* Os1 Sb32 Sn16 Zn15 (space group #81): PBEsol modulus of rigidity (G) 22 GPa, elastic modulus 56 GPa
* Li2 Se3 Sn2 (space group #12): r2SCAN+rVV10 ρ 4.86 g/cm^3, decomposition energy (negative if stable) 54 meV per atom, cohesive energy of the solid 3.44 eV per atom
* Cd4 Se1 Te3 (space group #25): r2SCAN donor level depth E$_{C}$ − E$_{D}$ (hydrogenic model) 11.2 meV, effective Bohr radius of a hydrogenic donor 59.9 angstrom, static dielectric constant for point-charge screening 10.7
* Ni5Ge3 (space group C2/c), (20-1) surface, no spin: r2SCAN specific surface energy 1.5 J/m2
* C2 Nb1 Ti1 (space group #166): r2SCAN modulus of rigidity (G) 208 GPa, elastic modulus 502 GPa
* Al1 Co5 Sc12 (space group #71): r2SCAN magnetic moment 0.0 μB per atom
* B4 Ca1 (space group #62): r2SCAN atomic volume 10 Å³ per atom
* Ga1 O6 Sc3 (space group #206): r2SCAN ρ 4.37 g/cm^3, decomposition energy (negative if stable) 43 meV per atom, cohesive energy of the solid 6.55 eV per atom
* Ba24 Hf5 O36 Ru1 (space group #147): r2SCAN (remark: the magnetic order is undecided) magnetic moment 0.0 μB per atom
* Al3 As4 In1 (space group #215), point defect $\mathrm{Ni_{Al}}$: the study of a defect (r2SCAN, against HSE06's band edges) ΔH$_{f}$ of the defect at E$_{F}$ = E$_{VBM}$ + E$_{g}$/2 in its most favorable growth limit 1.33 eV
* Er2CI2 (space group P-3m1): r2SCAN+D4 (remark: 4f moments left out) magnetic moment 0.0 μB per atom
* monoclinic Y$_{2}$O$_{3}$: HSE06 calculated energy band gap 5.6 eV; vs measured: Y2O3 (Ia-3): band gap = 5.6 eV (approximate)
* Sr3Si2As4 (space group C2/c): HSE06 calculated smallest direct gap 1.50 eV, calculated energy gap including spin-orbit interaction 1.47 eV
* beta′-AgZn (space group #221): revTPSS magnetic moment 0.0 μB per atom
* VXe15N16H16O48F32 (space group Cm): r2SCAN atomic volume 15 Å³ per atom
* Ni5B3 (space group Cmcm): r2SCAN modulus of rigidity (G) 70 GPa, elastic modulus 190 GPa
* delafossite AgFeO2 (space group R-3m): r2SCAN+U atomic volume 12 Å³ per atom; vs measured: volume = 12.39 Å³/atom (diffraction)
* Li4 O10 V5 (space group #1): r2SCAN+U magnetic moment 0.1 μB per atom
* Ge1 O8 Ti3 (space group #10): r2SCAN electron self-trapping energy 0.07 eV, depth of the electron polaron state below the conduction band minimum 0.68 eV, Ti-site electron polaron level below the conduction band edge 0.68 eV
* pyrochlore In$_{2}$Ir$_{2}$O$_{7}$: r2SCAN ρ 9.62 g/cm^3, decomposition energy (negative if stable) 42 meV per atom, cohesive energy of the solid 4.86 eV per atom, density of states at the Fermi energy 0.37 per eV per atom
* As3 Cd2 Sb1 Sn2 (space group #5), point defect $\mathrm{Si_{Sb}}$: the study of a defect (r2SCAN+rVV10, against HSE06's band edges) ΔH$_{f}$ of the defect at E$_{F}$ = E$_{VBM}$ + E$_{g}$/2 in its most favorable growth limit 1.15 eV, ΔH$_{f}$ of the defect at E$_{F}$ = E$_{VBM}$ + E$_{g}$/2 on its energetically preferred site, in its most favorable growth limit 1.15 eV
* Heusler LuPd$_{2}$In (space group #225), (111) surface plane: r2SCAN workfunction 4.4 eV
* Sr2Pt4Si2As (space group I-4m2), interstitial B: r2SCAN interstitial boron binding energy -0.52 eV, excess volume of the cell with one added B atom over the pristine cell 19.4 Å3, net spin moment change of the simulation cell after inserting one boron atom 0.00 μB
* Co2 Ge2 La1 (space group #139), double counting: fixed, kelvin: 600: r2SCAN+DMFT at 600 K with a fixed double counting magnetic-ion contribution to the states at the poorer edge of the DMFT gap (0 if there is no gap or a wide band sets it) 0.00 %
* Ag2 In2 S5 Zn1 (space group #8), (110) surface plane: r2SCAN+rVV10 specific surface energy 0.7 J/m2
* double perovskite Sr$_{2}$CoNbO$_{6}$ (space group #225): HSE06 atomic volume 12 Å³ per atom
* Bi2 Ge1 S4 (space group #166), neutral point defect $\mathrm{V_{Ge}}$: r2SCAN+rVV10 total magnetic moment difference (cell with one vacancy minus perfect cell) 0.00 μB
* TlAsO2 (space group Pbcm): r2SCAN+rVV10 atomic volume 18 Å³ per atom
* Y3AlS6 (space group Cmc21): HSE06 calculated smallest direct gap 3.21 eV
* Bi1 Lu1 O4 (space group #13): r2SCAN ρ 9.82 g/cm^3, decomposition energy (negative if stable) -19 meV per atom, cohesive energy of the solid 5.18 eV per atom
* Nb2C (space group P-3m1): r2SCAN ρ 7.75 g/cm^3, decomposition energy (negative if stable) 11 meV per atom, cohesive energy of the solid 7.39 eV per atom, density of states at the Fermi energy 0.28 per eV per atom; vs measured: density = 7.85 g/cm³ (Mo2C type, x-ray); Nb2C (hexagonal, P63/mmc): cohesive energy = 8.1 eV per atom (atomization energy from thermochemical data at 298 K)
* F48 Gd7 Mo1 V8 (space group #12): r2SCAN+U (remark: the magnetic order is undecided) magnetic moment 0.6 μB per atom